DFT results

[AM05] VNi [Pm-3m]: calculated band gap = 0.0 eV
[PBEsol] Na2PbGeTeSe3 [No. 8]: hole effective mass m_h* harmonically averaged over directions = 0.625 m0, Hill-averaged shear modulus G_H = 6.49 GPa, Hill-averaged Young's modulus = 18.05 GPa, highest zone-center phonon frequency of the computed cell = 265.9 1/cm, mixing enthalpy with respect to Cm Na2PbGeSe4 and Cm Na2PbGeTe4 = 1.471 meV atom⁻¹, isotropic Poisson ratio (VRH) = 0.391
[r2SCAN] ordered Mg0.4Cd0.4Hg0.2Te [No. 44]: electron effective mass m* = 0.13 m0
[HISS+SOC] Li2BiSbSe4 [No. 10], in the Li2BiSbS4 lattice: calculated band gap = 0.7 eV
[PBEsol] Sc2C [No. 164], biaxially strained by +1% in the (0001) plane: calculated band gap = 0.0 eV
[LDA] CaSiF6 [No. 225]: electron effective mass m* = 0.64 m0
[SevenNet-l3i5 (machine-learned potential)] FeCo2In2Ga2 [Fmmm]: incompressibility = 107 GPa
[HSE06] Sr2CuSi [No. 38]: calculated band gap = 0.0 eV
[HSE06] chalcopyrite AgInTe2, biaxially strained by -1.6% in the (100) plane: cell volume per atom = 34 Å³ per atom [observed: unstrained AgInTe2 (I-42d): volume 33.02 Å³/atom (diffraction)]
[PBEsol] chalcopyrite AgGaTe2, biaxially strained by +1.5% in the (110) plane: cell volume per atom = 30 Å³ per atom [observed: unstrained AgGaTe2 (I-42d): volume 29.51 Å³/atom (diffraction)]
[PBEsol] LiBS2 [No. 122]: Debye temperature Θ_D from the average sound velocity = 543.6 K
[r²SCAN+D3(BJ)] MgBiSbF12 [No. 1], +3% biaxial (001) strain at constant perpendicular cell length (remark: without LO-TO splitting): top zone-centre optical mode = 691 1/cm